First-principles data

Mg4HfSnO8 (P2/m); DFT-PBE; ΔHf: -2.63 eV per atom
TaSnSe4, 2D sheet; PW91; near-Fermi-level density of states (DOS, window half-width ≈ 0.2 eV): 0.422 states/eV per atom
KLi3GeO4 (P-1); PBE0@PBE; theoretical lowest direct bandgap: 6.198 eV
1T-PtSe2 (P-3m1), +1% biaxial strain in the (0001) plane; DFT (LDA); near-Fermi-level density of states (DOS, window half-width ≈ 0.2 eV): 0.264 states/eV per atom
ordered ZnS0.2Se0.4Te0.4 (Imm2), under uniaxial strain of -0.8% in the [100] direction; DFT-r2SCAN; theoretical lowest direct bandgap: 1.512 eV
Na4AlVO6 (F222); DFT (LDA); theoretical band-gap energy: 1.58 eV
NaKHgTe2 (P-4m2); PBE+D3(BJ); ΔHf: -0.41 eV per atom
CuAu-ordered GaAs0.5P0.5, biaxial ε∥ = -1.5%, (001) plane; PBE0@PBE; theoretical band-gap energy: 2.34 eV; vs observed: unstrained GaAs0.5P0.5 (alloy, F-43m): band gap 2.0 eV (300 K)
Zn5SSe3Te (Imm2), +3% biaxial strain in the (001) plane; DFT-PBEsol; maximum distance from Se to its first-shell neighbors: 2.472 Å; strain perpendicular to the (001) plane: -3.715 %
ordered InGa0.5Al0.5O3 (R3), biaxial ε∥ = +0.8%, (0001) plane; DFT (LDA); theoretical band-gap energy: 1.77 eV
Hf2CoNi3Si4 (C222); DFT-PBE; maximum distance from Ni to its first-shell neighbors: 2.269 Å
ScTaCl8 (P2), biaxial ε∥ = +1%, (001) plane; PBE+D3(BJ); a-axis lattice constant: 6.192 Å; ρ: 3.124 g/cm³; mean nearest-neighbor separation: 2.342 Å; d_min(Cl–first shell): 2.261 Å; maximum distance from Cl to its first-shell neighbors: 2.552 Å; strain perpendicular to the (001) plane: -0.370 %
Fe2Co3Pt (Cmmm), -2% biaxial strain in the (001) plane; PET-OMat-S (machine-learned potential); atomic volume: 12.2 Å^3/atom
r-BN (R3m); B3LYP; theoretical band-gap energy: 5.81 eV; vs observed: optical gap 5.95 eV (3-layer polytype, 8 K, micro-photoluminescence)
Al4Sb3Bi (P-4m2); PBE+D4; ΔHf: -0.03 eV per atom
TiVGe2Si2 (C2), under +1.2% shear between [010] and [100]; DFT (LDA); near-Fermi-level density of states (DOS, window half-width ≈ 0.2 eV): 0.362 states/eV per atom
AlBN2 (P3m1), biaxial ε∥ = +1.5%, (0001) plane; DFT-r2SCAN; strain perpendicular to the (0001) plane: -0.382 %
CuAl2 (I4/mmm), biaxial ε∥ = -1.2%, (001) plane; DFT-r2SCAN; theoretical band-gap energy: 0.00 eV; vs observed: unstrained CuAl2 (CuAl2 type, I4/mcm): band gap 0 eV (a metal, no gap)
ordered Mg0.5Zn0.5O (Pmn2_1), under uniaxial strain of -0.8% in the [001] direction; DFT-PBE; a-axis lattice constant: 3.307 Å; b-axis lattice constant: 11.41 Å; c lattice constant: 5.186 Å; ρ: 4.132 g/cm³; mean nearest-neighbor separation: 1.990 Å; d_min(O–first shell): 1.979 Å
TiMoS4 (P-6m2), on the lattice of WMoS4; PBE+D3(BJ); G_Hill: 29.79 GPa; E_Hill: 76.17 GPa; elastic stiffness coefficient c11: 205.4 GPa; elastic stiffness coefficient c12: 67.62 GPa; elastic stiffness coefficient c13: 11.73 GPa; elastic stiffness coefficient c33: 53.03 GPa
Sr2Lu2Mn4O11 (Cmmm); PBE+U; largest on-site spin moment: 3.830 Bohr magnetons
YGaAl2N4 (Cm); DFT-PBEsol; ΔHf: -1.14 eV per atom
HfSnS4 (Cmmm); DFT-PBEsol; ΔHf: -0.88 eV per atom
Bi4Se3 (R-3m); PET-OMat-S (machine-learned potential); atomic volume: 31.6 Å^3/atom; vs observed: volume 30.08 Å³/atom (diffraction)